DFT results

[SevenNet-0 (machine-learned potential)] TaNb3Co12 in Pmm2, no. 25, -3.6% strain along [010], no Poisson relaxation: energy relative to the unstrained structure = 16.05 meV atom⁻¹, uniaxial tensile stress (negative in compression) = -12.89 GPa
[DFT-PBE] MnCdZn2O4 in P3m1, no. 156: mass per unit volume = 5.458 g/cm³, mean NN distance = 2.033 Å, a-axis length = 3.391 Å, cell length c = 11.06 Å, mean distance d_avg of the 4 nearest atoms from the Mn site = 2.043 Å
[GW (G0W0@LDA)] ScAlN2 in P4/mmm, no. 123, (100)-plane biaxial strain: -1.2%: calculated band gap = 1.59 eV
[DFT (LDA)] Bi2O3 in Fd-3m: mean atomic volume = 17.0 Å3/atom; vs lab value: Bi2O3 (P-421c): volume 16.88 Å³/atom (diffraction)
[DFT-PBE] Pb3GeS2Te2 in P4/mmm: mass per unit volume = 7.059 g/cm³, mean NN distance = 3.023 Å, a-axis length = 4.361 Å, cell length c = 12.54 Å, mean distance d_avg of the 4 nearest atoms from the Ge site = 3.010 Å
[PET-OMat-S (machine-learned potential)] Fe3Li3Se4 in Cm, no. 8 (remark: not the ground state): formation enthalpy = -0.49 eV atom⁻¹
[DFT-PBE] SnO2, nanosheet: mean NN distance = 2.123 Å, separation of the outermost nuclei along the surface normal = 2.027 Å, a-axis length = 3.232 Å, mean distance d_avg of the 3 nearest atoms from the O site = 2.123 Å
[MACE-MPA-0 (machine-learned potential)] rock-salt CdTe in Fm-3m: mean atomic volume = 29.0 Å3/atom; vs lab value: CdTe (F-43m): volume 34.01 Å³/atom (diffraction)
[DFT-PBE] Zr6TiTe2 in P-62m, no. 189: density of states N(E) averaged over approximately EF ± 0.2 eV = 0.875 states/eV per atom
[DFT-PBE] low quartz (SiO2): calculated minimum direct energy gap = 5.968 eV; vs lab value: SiO2 (P42/mnm): optical gap 8.75 eV (single crystal, 290 K, optical absorption threshold)
[GW (G0W0@PBE)] 4H-SiC in P63mc, no. 186, (0001)-plane biaxial strain: +1.6%: calculated band gap = 2.99 eV; vs lab value: unstrained SiC (4H, P63mc): band gap 3.26 eV (300 K)
[PBE+U] Li7VO6 in R3, no. 146: total magnetic moment per atom = 0.00 μB/atom
[Stillinger-Weber (force field)] Cd3Hg3Zn2Se8 in Cmm2, no. 35, (001)-plane biaxial strain: +2.4%: energy relative to the unstrained structure = 7.627 meV atom⁻¹, direction-averaged in-plane stress σip (positive for tension) = 1.884 GPa
[DFT-PBEsol] NbO2 in P42/mnm, no. 136, in the unit cell of TiO2: mean NN distance = 1.922 Å, mean distance d_avg of the 6 nearest atoms from the Nb site = 1.961 Å
[MACE-MPA-0 (machine-learned potential)] Sc2GaAlSe6 in R3, no. 146: Voigt–Reuss–Hill shear modulus = 26.60 GPa, isotropic Young's modulus in the Voigt–Reuss–Hill (VRH) scheme = 67.20 GPa, elastic stiffness c11 = 94.43 GPa, elastic stiffness c12 = 34.63 GPa, elastic stiffness c13 = 23.92 GPa, elastic stiffness c33 = 75.92 GPa
[DFT-PBE] wurtzite BN, (10-10)-plane biaxial strain: +2%: cell length c = 4.309 Å, mass per unit volume = 3.331 g/cm³, mean NN distance = 1.567 Å, shortest N nearest-neighbour distance = 1.567 Å, longest center-to-vertex distance in the N coordination polyhedron = 1.617 Å, strain component in the direction normal to (10-10) = -0.388 %; vs lab value: unstrained BN (P63mc): a = 2.549, c = 4.223 Å (X-ray diffraction); unstrained BN (wurtzite, P63mc): density 3.48 g/cm³ (300 K)